Calculated properties

PET-OMat-S (machine-learned potential) gives ZrPtRuZn in No. 216 (remark: without LO-TO splitting) a top zone-centre optical mode of 197 cm-1.

r²SCAN gives NaAgCdGeSe<sub>4</sub> in No. 82 (+0.5% axial strain in the [100] direction) (remark: without LO-TO splitting) a top zone-centre optical mode of 274 cm-1.

r²SCAN predicts that Mg<sub>4</sub>TaNbN<sub>6</sub> in No. 5 (remark: without LO-TO splitting) has a top zone-centre optical mode of 724 cm-1.

PBEsol+D3(BJ) predicts that BaCu<sub>2</sub>SiS<sub>4</sub> in No. 121 (remark: without LO-TO splitting) has a top zone-centre optical mode of 532 cm-1.

MACE-MPA-0 (machine-learned potential) gives Ga<sub>2</sub>O<sub>3</sub> (gallia) in No. 60 (+2% strain along the [001] axis, no transverse cell relaxation) (remark: without LO-TO splitting) a top zone-centre optical mode of 652 cm-1. Measurements on unstrained Ga2O3 (beta (monoclinic), C2/m) find a highest zone-centre phonon of 766.2 cm⁻¹ (single crystal, Raman spectroscopy).

r²SCAN predicts that Sc<sub>6</sub>NiRu<sub>2</sub>Ir<sub>3</sub> in No. 12 (+1% axial strain in the [010] direction) (remark: without LO-TO splitting) has a top zone-centre optical mode of 289 cm-1.

r²SCAN predicts that La<sub>2</sub>PSb in No. 123 (remark: without LO-TO splitting) has a top zone-centre optical mode of 161 cm-1.

CHGNet 0.3.0+D3(BJ) (machine-learned potential) gives Sn<sub>2</sub>S<sub>3</sub>Se in No. 2 (remark: without LO-TO splitting) a top zone-centre optical mode of 277 cm-1.

r²SCAN gives Rb<sub>2</sub>TeO<sub>3</sub> (rubidium tellurite) in No. 150 (-1.5% (0001) biaxial strain) (remark: without LO-TO splitting) a top zone-centre optical mode of 775 cm-1.

PET-OMat-S (machine-learned potential) predicts that YRh<sub>2</sub>NiB in No. 123 (remark: without LO-TO splitting) has a top zone-centre optical mode of 526 cm-1.

PBEsol gives K2PdSe2 in Cmc21 (on the lattice of K2PdS2) (remark: without LO-TO splitting) a top zone-centre optical mode of 265 cm-1.

PBEsol predicts that LaInF6 in Fm-3m (+2% biaxial strain in the (001) plane) (remark: without LO-TO splitting) has a top zone-centre optical mode of 550 cm-1.